Calculations on BiSF in P63mc with TASK yield a theoretical band gap Eg of 2.50 eV. Calculations on C₄H₈N₁₀O₈ in P1̄ with DD-PBE0 yield a theoretical band gap Eg of 5.23 eV. Calculations on Zr4AsSe5 in C2/m (+2.4% biaxial strain in the (001) plane) with HSE06 hybrid DFT yield a theoretical band gap Eg of 0.00 eV. With DFT (PBEsol), we obtain for CsKNa₂Te₂ in Pmma a theoretical band gap Eg of 1.85 eV. With HSE06 hybrid DFT, we obtain for CuGaO₃SSr₂ in P4/nmm a theoretical band gap Eg of 2.04 eV. Experiment gives it a band gap of 2.43 eV (powder, diffuse reflectance). Calculations on ordered AlP₀.₂Sb₀.₈ in R3m (+1.5% biaxial strain in the (0001) plane) with HSE06 hybrid DFT yield a theoretical band gap Eg of 0.87 eV. Calculations on H₆NiPb in R3̄m (+2.4% biaxial strain in the (10-10) plane) with DFT-LDA yield a theoretical band gap Eg of 2.07 eV. With HSE06 hybrid DFT, we obtain for K2Au2HfTe4 in C222 a theoretical band gap Eg of 1.28 eV. With HSE06 hybrid DFT, we obtain for Cd₃MgSe₃Te in Pmm2 (on the lattice of MgPb3Se3Te) (remark: doubtful: a control may not isolate what it is meant to, or may not be quite as described) a theoretical band gap Eg of 0.44 eV. With HSE06 hybrid DFT, we obtain for Cl₆CuInTi in P312 (-0.75% biaxial strain in the (0001) plane) a theoretical band gap Eg of 1.39 eV. Calculations on Al₃CuMo₂ in P4/mmm (+2% biaxial strain in the (001) plane) with TASK yield a theoretical band gap Eg of 0.00 eV. With WC, we obtain for L12 FePd₃ a theoretical band gap Eg of 0.00 eV. Experiment gives it a band gap of 0 eV (a metal, no gap). With DFT-LDA, we obtain for beta-nickel(II) pyrophosphate a theoretical band gap Eg of 0.43 eV. Calculations on B₃Cr₅ in I4/mcm (at 6 GPa) with HSE06 hybrid DFT yield a theoretical band gap Eg of 0.00 eV. As measured, B3Cr5 (I4/mcm) at ambient pressure has a band gap of 0 eV (metallic, no gap). With r2SCAN meta-GGA, we obtain for TiCr2Pd9 in P4/mmm a theoretical band gap Eg of 0.00 eV. With DFT (PBEsol), we obtain for AlCo₄CuTi₂ in P4/mmm (at 10 GPa) a theoretical band gap Eg of 0.00 eV. With HSE06 hybrid DFT, we obtain for Au₂Nb₂V in I4/mmm a theoretical band gap Eg of 0.00 eV. Calculations on ClLi₄N in R3̄m (+3% biaxial strain in the (10-10) plane, other dimensions held) with WC yield a theoretical band gap Eg of 1.55 eV. Calculations on C₁₄H₄S₁₂ in P1̄ (at 6 GPa) with rVV10 (remark: doubtful: it relaxed to a cell whose proportions differ from the given one's by over 8%) yield a theoretical band gap Eg of 0.60 eV. Calculations on CdLi₂MgN₂ in R3m (on the lattice of Li2MgZnN2) with HSE06 hybrid DFT yield a theoretical band gap Eg of 2.06 eV. With MS1, we obtain for CoMoNi₂ in P4/mmm a theoretical band gap Eg of 0.00 eV. With DFT (PBEsol), we obtain for RbCuCoTe2 in I-4m2 (on the lattice of RbCuMnTe2) a theoretical band gap Eg of 0.00 eV. Calculations on GaOSc₃ in Pm3̄m with r2SCAN meta-GGA yield a theoretical band gap Eg of 0.00 eV. With GW (G0W0@HSE06), we obtain for ordered SnS₀.₇₅Se₀.₂₅ in Amm2 (at 3 GPa) a theoretical band gap Eg of 0.36 eV. In the lab, SnS0.75Se0.25 (alloy, orthorhombic, Pnma) shows a smallest direct gap of 1.2 eV (film, UV-Vis transmission).